PBEsol predicts that a Si(N) center in Hf2N2Se (P63/mmc) (1-in-16 replacement) has a calculated largest energy gap near the Fermi level of 0.502 eV and a calculated E_LUMO − E_HOMO of 0.000 eV.

DD-RSH-CAM predicts that Fe substituting for Zn (next to 1 Se and 3 Te) in MgZn3Se2Te2 (P3m1) (1 in 12) (remark: doubtful) has a calculated largest energy gap near the Fermi level of 2.051 eV.

HLE17 predicts that a neutral V(Hg) center in cesium sodium mercury telluride (CsNaHgTe2) (C2/m) (cell size N_atoms = 30) (remark: doubtful: the cell, or its vacuum, may be too small for this result) has a calculated largest energy gap near the Fermi level of 1.191 eV and a calculated E_LUMO − E_HOMO of 1.191 eV.

PBEsol gives a Sc(Ba) center (10-fold site) in tribarium silicate (I4/mcm) (1-in-12 replacement) a calculated largest energy gap near the Fermi level of 3.059 eV and a calculated E_LUMO − E_HOMO of 0.438 eV.

evGW0@PBEsol predicts that an In(Al) center (next to 2 As and 2 P) in Ga2AlP2As (Pmm2) (1-in-4 replacement) has a calculated largest energy gap near the Fermi level of 1.741 eV and a calculated E_LUMO − E_HOMO of 1.741 eV.

PBEsol predicts that scandium titanium vanadium oxide (Sc2TiVO6) (R3) (remark: not the ground state) has a calculated largest energy gap near the Fermi level of 2.890 eV and a calculated E_LUMO − E_HOMO of 0.234 eV.

GAM gives neutral antisite Mn on the Y sublattice in Y2MnNiO6 (#12) (supercell size: 40 atoms) a calculated largest energy gap near the Fermi level of 0.423 eV and a calculated E_LUMO − E_HOMO of 0.423 eV. In the lab, undoped Y2MnNiO6 (monoclinic B-site ordered double perovskite, P21/c) shows a band gap of 1.68 eV (ceramic, UV-visible absorption).

HSE06 predicts that a neutral C(i) center in dirubidium rhodizonate (C2/m) (cell size N_atoms = 28) (remark: doubtful) has a calculated largest energy gap near the Fermi level of 0.910 eV.

HSE06 predicts that a neutral V(Ge) center in SnGeSe4 (P-42c) (cell size N_atoms = 24) has a calculated largest energy gap near the Fermi level of 1.755 eV and a calculated E_LUMO − E_HOMO of 1.755 eV.

r²SCAN0 gives Ba2CdPoO6 (Fm-3m) (remark: doubtful) a calculated largest energy gap near the Fermi level of 2.235 eV.

v2-sregTM gives Pb substituting for Bi in KBiO2 (C2/c) (1 in 8) a calculated largest energy gap near the Fermi level of 1.503 eV and a calculated E_LUMO − E_HOMO of 0.183 eV.

LDA+U gives a Mn(Nb) center (3-fold site) in hexagonal perovskite Ba5Nb4O15 (1-in-4 replacement) a calculated largest energy gap near the Fermi level of 2.040 eV and a calculated E_LUMO − E_HOMO of 0.000 eV. As measured, undoped Ba5Nb4O15 (P-3m1) has a band gap of 3.8 eV.

HSE06 gives a neutral O vacancy in MgZnO2 (I-42d) (under +0.75% of biaxial strain in the (001) plane, 32-atom cell) a calculated largest energy gap near the Fermi level of 2.601 eV and a calculated E_LUMO − E_HOMO of 2.601 eV. In experiments on MgZnO2 (alloy, P63mc), the band gap is 4.5 eV (film).

HSE06 predicts that a neutral H(i) center in rubidium potassium iodide (Rb4KI5) (Immm) (cell size N_atoms = 30) has a calculated largest energy gap near the Fermi level of 2.904 eV, a calculated E_LUMO − E_HOMO of 2.904 eV and a M_tot per cell of 1 Bohr magnetons.

HSE06 predicts that CaNi4O8 (R-3m) has a calculated largest energy gap near the Fermi level of 1.517 eV, a calculated E_LUMO − E_HOMO of 1.517 eV and a maximum atom-resolved spin moment of 1.732 Bohr magnetons.

HISS gives rubidium iron oxide (Rb3FeO3) (C2/m) a calculated largest energy gap near the Fermi level of 4.275 eV, a calculated E_LUMO − E_HOMO of 4.275 eV and a maximum atom-resolved spin moment of 3.927 Bohr magnetons.

HSE06 gives a Fe(Mn) center in cadmium manganese mercury telluride (Cd2MnHgTe4) (Pmm2) (1-in-4 replacement) a calculated largest energy gap near the Fermi level of 1.423 eV, a calculated E_LUMO − E_HOMO of 1.423 eV, a M_tot per cell of 1 Bohr magnetons and a maximum atom-resolved spin moment of 4.601 Bohr magnetons.

LDA gives K3InBr4 (I4/mmm) a calculated largest energy gap near the Fermi level of 2.457 eV and a calculated E_LUMO − E_HOMO of 2.457 eV.

DD-RSH-CAM predicts that post-perovskite sodium trifluorozincate has a calculated largest energy gap near the Fermi level of 11.09 eV and a calculated E_LUMO − E_HOMO of 11.09 eV.

HSE06 gives a neutral H(i) center in Ga2Al5P4As3 (P1) (cell size N_atoms = 28) a calculated largest energy gap near the Fermi level of 1.849 eV and a calculated E_LUMO − E_HOMO of 0.000 eV.

DD-PBE0 predicts that tetragonal lanthanum orthovanadate (I41/amd) has a calculated largest energy gap near the Fermi level of 5.402 eV and a calculated E_LUMO − E_HOMO of 5.402 eV. As measured, LaVO4 (monoclinic monazite, P21/c) has a band gap of 3.5 eV (powder).

r²SCAN0 predicts that CsCuBr3 (C2221) (remark: doubtful: a missing or small moment may come from starting with too little spin, or none) has a calculated largest energy gap near the Fermi level of 3.792 eV and a calculated E_LUMO − E_HOMO of 1.122 eV. In the lab, it shows a band gap of 1.8 eV (orthorhombic, face-sharing octahedral dimers, powder, 300 K, diffuse reflectance UV-Vis).

GFN1-xTB (tight binding) gives elemental silicon-I a calculated largest energy gap near the Fermi level of 0.575 eV and a calculated E_LUMO − E_HOMO of 0.575 eV. In the lab, Si (Fd-3m) shows a band gap of 1.11 eV (diamond, 298 K).

HSE06 predicts that a neutral V(Al) center (site 1 of 3) in indium aluminum phosphide (InAl3P4) (R3m) (cell size N_atoms = 32) has a calculated largest energy gap near the Fermi level of 1.311 eV and a calculated E_LUMO − E_HOMO of 0.000 eV.

HSE06 gives CdZn3Te4 (R3m) a calculated largest energy gap near the Fermi level of 1.813 eV and a calculated E_LUMO − E_HOMO of 1.813 eV.

rVV10 gives a H(O) center (3-fold site) in PdTeO3 (P21/m) (1-in-18 replacement) a calculated largest energy gap near the Fermi level of 0.234 eV and a calculated E_LUMO − E_HOMO of 0.234 eV.

r²SCAN+rVV10 gives Sr-åkermanite (distrontium magnesium disilicate) a calculated largest energy gap near the Fermi level of 5.212 eV and a calculated E_LUMO − E_HOMO of 5.212 eV. In the lab, it shows an optical gap of 7.0 eV (roughly, between 10 K and room temperature, from the excitation spectra of Eu²⁺).

LDA gives beryllium mercury zinc sulfide (BeHgZn2S4) (R3m) a calculated largest energy gap near the Fermi level of 0.843 eV and a calculated E_LUMO − E_HOMO of 0.843 eV.

LDA predicts that RbCaH2F (P4/mmm) has a calculated largest energy gap near the Fermi level of 2.683 eV and a calculated E_LUMO − E_HOMO of 2.683 eV.

revM11 predicts that Sn2GeSi11 (Cm) has a calculated largest energy gap near the Fermi level of 4.679 eV and a calculated E_LUMO − E_HOMO of 4.679 eV.

WC gives copper nickel tin oxide (Cu2NiSnO4) (P2/m) a calculated largest energy gap near the Fermi level of 0.203 eV and a calculated E_LUMO − E_HOMO of 0.203 eV.

HSE06 predicts that a neutral Se(S) center (site 4 of 5) in CdZn5S5Se (Cm) (cell size N_atoms = 36) has a calculated largest energy gap near the Fermi level of 2.523 eV and a calculated E_LUMO − E_HOMO of 2.523 eV.